1. (C2H5N4)(NO3) (Cc): hybrid DFT (HSE06) calculated least direct gap 5.54 eV, calculated band gap with spin-orbit coupling 5.46 eV
2. PtBaLi2Cl8 (P-1): hybrid DFT (HSE06) calculated least direct gap 2.69 eV, calculated band gap with spin-orbit coupling 2.74 eV, calculated least direct gap with spin-orbit coupling 2.74 eV
3. NiSe2O5 (nickel diselenite) (Pbcn): hybrid DFT (HSE06) calculated least direct gap 4.05 eV
4. C2H18MnN2O12S2 (P-1): hybrid DFT (HSE06) calculated least direct gap 5.99 eV
5. Ag5IF4 (C2/m): DFT (r2SCAN) calculated least direct gap 0.48 eV, calculated band gap with spin-orbit coupling 0.40 eV
6. VUSr2S6 (P-1): hybrid DFT (HSE06) calculated least direct gap 1.85 eV
7. KGaCl4 (potassium tetrachlorogallate) (Pnna): hybrid DFT (HSE06) calculated least direct gap 5.95 eV, calculated band gap with spin-orbit coupling 5.95 eV
8. C12H13ClO (Cc): hybrid DFT (HSE06) calculated least direct gap 3.80 eV, calculated band gap with spin-orbit coupling 3.80 eV
9. C4H2OS4 (P2_1/c): hybrid DFT (HSE06) calculated least direct gap 3.39 eV, calculated band gap with spin-orbit coupling 3.34 eV
10. Sr2MgMoO6 (strontium magnesium molybdate) (I4/m): GW (G0W0 from r2SCAN) calculated least direct gap 4.06 eV, quasiparticle weight at valence top 0.74, quasiparticle weight at conduction bottom 0.78, calculated band gap with spin-orbit coupling 4.04 eV, calculated least direct gap with spin-orbit coupling 4.06 eV; vs experimental value: band gap = 2.7 eV (powder, diffuse reflectance)
11. TiMnS4 (C2/m): hybrid DFT (HSE06) calculated least direct gap 0.81 eV
12. Pd(IO3)2 (palladium iodate) (Pbca): r2SCAN+rVV10 calculated least direct gap 1.53 eV, calculated band gap with spin-orbit coupling 1.33 eV